First-principles data

crystal  symmetry  measured  functional  volume by a learned potential, on a structure that it relaxed and DFT didn't [Å³ per atom]  formation energy by a learned potential, on a structure that it relaxed and DFT didn't [eV per atom]  energy above rivals by a learned potential, on a structure that it relaxed and DFT didn't [meV per atom]
Ta₂Ir₅Si  Cmcm  -  a learned potential, on a structure that the potential relaxed and DFT didn't  14.53  -0.549  184
Co2ZrGe  P63/mmc  -  a learned potential, on a structure that the potential relaxed and DFT didn't  14.08  -0.458  106
SrHg₂As₂O₇  C2  -  a learned potential, on a structure that the potential relaxed and DFT didn't  15.50  -1.566  92
Al₂B₄C  P3̄  -  a learned potential, on a structure that the potential relaxed and DFT didn't  9.46  0.145  289
bismuth orthoniobate (BiNbO₄)  P3₁21  BiNbO4 (P-1): volume = 13.55 Å³/atom (diffraction)  a learned potential, on a structure that the potential relaxed and DFT didn't  18.84  -1.939  302
CoPd₅AlS₂  I4̄m2  -  a learned potential, on a structure that the potential relaxed and DFT didn't  14.96  -0.469  65
GaAl2Te4  C2/m  -  a learned potential, on a structure that the potential relaxed and DFT didn't  36.04  -0.310  222
CsLiFeCrV₂O₉  P2₁/m  -  a learned potential, on a structure that the potential relaxed and DFT didn't  14.59  -2.285  47
Li₃WO₅H  P1  -  a learned potential, on a structure that the potential relaxed and DFT didn't  9.33  -2.169  51
Pt₂ZrSe₄  P3̄m1  -  a learned potential, on a structure that the potential relaxed and DFT didn't  21.68  -0.612  253
Ti₂Cu₂N  P3̄m1  -  a learned potential, on a structure that the potential relaxed and DFT didn't  12.48  -0.664  136
NaBe8AlSb2O14  Cm  -  a learned potential, on a structure that the potential relaxed and DFT didn't  8.52  -2.747  43
BiAlTe3  Cm  -  a learned potential, on a structure that the potential relaxed and DFT didn't  33.54  -0.314  67
TiTaMoAu  P4/nmm  -  a learned potential, on a structure that the potential relaxed and DFT didn't  16.51  -0.236  80
MgSiB2O6  R-3  -  a learned potential, on a structure that the potential relaxed and DFT didn't  8.07  -2.933  55
ScZrTiMo₃  P6̄m2  -  a learned potential, on a structure that the potential relaxed and DFT didn't  18.16  -0.009  85
LaMn₃B₂  P6/mmm  -  a learned potential, on a structure that the potential relaxed and DFT didn't  12.80  -0.166  141
Mo₂CoAs₃  Pnma  -  a learned potential, on a structure that the potential relaxed and DFT didn't  15.33  -0.221  110
Ti₄Cr₂Sn₂Ge₃  Ibam  -  a learned potential, on a structure that the potential relaxed and DFT didn't  16.10  -0.373  68
bismuth diselenide (BiSe₂)  C2/m  -  a learned potential, on a structure that the potential relaxed and DFT didn't  29.30  -0.166  99
TaMo₄C  C2/m  -  a learned potential, on a structure that the potential relaxed and DFT didn't  14.21  -0.009  236
Fe₂Ni  I4/mmm  -  a learned potential, on a structure that the potential relaxed and DFT didn't  11.55  0.012  65
LiPtSb  P6₃/mmc  -  a learned potential, on a structure that the potential relaxed and DFT didn't  17.25  -0.588  56
Hf₂W₃Tc₂Zn  P4/mmm  -  a learned potential, on a structure that the potential relaxed and DFT didn't  16.43  -0.182  75
HfOH2  Pmmn  -  a learned potential, on a structure that the potential relaxed and DFT didn't  7.78  -1.661  6
KAl2AsS2  Cmcm  -  a learned potential, on a structure that the potential relaxed and DFT didn't  25.29  -1.109  149